DFT results

[DFT (PBE)] VTaMoNbO8 (No. 35): ρ = 6.549 g/cc, mean nearest-neighbour distance = 2.012 Å, length of lattice vector a = 6.722 Å, b = 6.802 Å, c-axis lattice parameter = 6.086 Å, average distance between Ta and its 6 nearest neighbours = 2.014 Å
[DFT (PBE)] ordered Mg0.5Zn0.5WO4 (No. 3), neutral tungsten vacancy defect (Vac_W) (site 2 of 2), 24-site supercell: computed HOMO-LUMO gap = 0.000 eV
[rigid-ion Morse (force field)] (001)-oriented monoclinic zirconium(IV) oxide surface (No. 14), 7.8-Å-thick slab: surface energy γ = 2.5 J m⁻²; vs experiment: ZrO2 (monoclinic, P21/c): mean surface energy = 3.4 J/m² (surface enthalpy, anhydrous surface, averaged over facets, calorimetry on nanoparticles)
[DFT (PBE)] CrB4 (chromium tetraboride) (No. 71), (110)-oriented surface, 4.9-Å-thick slab (remark: doubtful): computed band gap Eg = 0.0 eV
[r2SCAN+D4] Na3I2Br (P-6m2), (11-20) surface, 4.3 Å film (remark: doubtful: it includes the strain energy of another functional's geometry): surface energy γ = 0.2 J m⁻²
[vdW-DF-cx] AlTaN2O (No. 9) (remark: doubtful: it includes the strain energy of another functional's geometry): ΔEf = -1.8 eV per atom
[DFT (PBEsol)] BiRuO3 (No. 161), tin dopant on a bismuth site (Sn_Bi), 1 out of 6 (remark: doubtful): electronic DOS in a window of about ±0.4 eV centered on the Fermi energy = 0.528 states/eV per atom
[HSE06 hybrid DFT] (110)-oriented CuTlSe2 surface (No. 122), 8.3-Å-thick slab: computed band gap Eg = 0.7 eV
[HSE06 hybrid DFT] CaMgAsBr (No. 25), neutral magnesium vacancy defect (Vac_Mg), 32-site supercell (remark: doubtful): computed largest energy gap near the Fermi level = 1.211 eV
[vdW-DF-cx] (010)-oriented CoPtNi surface (No. 44), 5.4-Å-thick slab (remark: doubtful): E_vac − EF = 4.8 eV
[DFT (PBEsol)] MnFeNi (No. 156), neutral nickel vacancy defect (Vac_Ni), 27-site supercell (remark: doubtful): average displacement of first-nearest-neighbor atoms away from the defect site = -0.024 Å, maximum host-atom displacement = 0.032 Å
[PBE+D4] AlBN2, (010)-oriented slab, around 10 Å in thickness, indices relative to the ordered structure's axes: E_vac − E_VBM = 5.2 eV
[PET-OMat-S (machine-learned potential)] (11-20)-oriented wurtzite cadmium(II) telluride surface (No. 186), 11.5-Å-thick slab: surface energy γ = 0.2 J m⁻²
[DFT (PBEsol)] Ga5P2As2Sb (Imm2), (100) surface, 4.0 Å film: E_vac − E_VBM = 4.7 eV
[r2SCAN meta-GGA] CeTe (cerium monotelluride) (No. 225): electronic DOS in a window of about ±0.2 eV centered on the Fermi energy = 3.716 states/eV per atom, Fermi velocity averaged over the Fermi surface = 0.993 10⁵ m/s, spin polarisation near the Fermi level = 82.26 %, largest local spin magnetic moment μ_spin = 0.887 μ_B; vs experiment: ordered moment = 0.3 μB (for Ce)
[optB86b-vdW] ordered GeS0.5Se0.5 (No. 26), two-dimensional crystal, 2 monolayers (remark: doubtful: it includes the strain energy of another functional's geometry): cleavage energy Ecl = 0.5 J m⁻²
[DFT (PBEsol)] ScInGa2Al4P8 (No. 6): ΔEf = -0.5 eV per atom
[DFT (PBE)] Cs2O (R-3m), (11-20) surface, 6.4 Å film: surface energy γ = 0.2 J m⁻²
[MACE-MPA-0 (machine-learned potential)] HfNbCN (No. 160): volume per atom = 12 Å³/atom
[r2SCAN meta-GGA] NbVO5 (Cm), (010) surface, 3.7 Å film: computed minimum direct band gap = 2.704 eV
[DFT-LDA] (10-10)-oriented NaHg2 surface (No. 191), 13.5-Å-thick slab: electronic DOS in a window of about ±0.2 eV centered on the Fermi energy = 0.377 states/eV per atom
[PBE+D4] BaSrNF (R3m) (remark: doubtful: it includes the strain energy of another functional's geometry): ΔEf = -1.9 eV per atom
[DFT (PBE)] (001)-oriented pyrite copper disulphide surface, 11.5-Å-thick slab (remark: doubtful: it includes the strain energy of another functional's geometry): surface energy γ = 0.1 J m⁻²
[DFT (PBEsol)] (010)-oriented ordered Mg0.8Cd0.2O surface (No. 71), 8.7-Å-thick slab: computed band gap Eg = 2.2 eV